DFT results

Compound; Symmetry; Case; Theory; Result; measured
wurtzite GaP(101̄0); -; 13.5 Å thin film; PBE0@PBE; electron affinity χ 3.26 eV; GaP (F-43m): electron affinity = 3.75 eV
In2Ga4Se3S3; Cm; Si substituting for Ga (next to 1 In, 2 S and 1 Se), 25% Si; r2SCAN+D3(BJ); "unit cell dimension a 18.94 Å; unit cell dimension b 3.937 Å; unit cell dimension c 8.196 Å; average distance from the dopant site to its 4 nearest neighbors 2.354 Å; change in cell volume per atom -0.249 %"; -
NiZnAl₄(1 0 0); I422, no. 97; 15.1 Å thin film; DFT-LDA; electron work function 4.47 eV; -
CdI2-type VTe₂; -; 2D sheet, 1-layer-thick film; r2SCAN+D3(BJ); formation energy per atom -0.32 eV atom⁻¹; -
K₃Li₃PAs; R3m, no. 160; S dopant on an As site (SAs), 1-in-4 replacement; DFT (PBEsol); "calculated largest Eg near the Fermi energy 0.920 eV; calculated gap between the highest occupied and lowest unoccupied levels 0.000 eV"; -
ordered Sn₀.₁₂₅Si₀.₃₇₅Ge₀.₅; Cm, no. 8; neutral Ge vacancy (VGe) (site 8 of 8), 48-atom simulation cell; rSCAN; "net magnetic moment of the simulation cell (spin only) 0.011 Bohr magnetons; maximum local spin moment 0.001 Bohr magnetons"; -
chalcopyrite CuInS₂(1 1 0); I4̄2d, no. 122; 9.9 Å thin film; DFT (PBE); calculated energy band gap 0.61 eV; bulk CuInS2 (I-42d): band gap = 1.5 eV (optical absorption and thermoreflectance)
CsNC(0 1 0); Amm2, no. 38; 11.5 Å thin film; hybrid DFT (HSE06); electron affinity χ 0.83 eV; -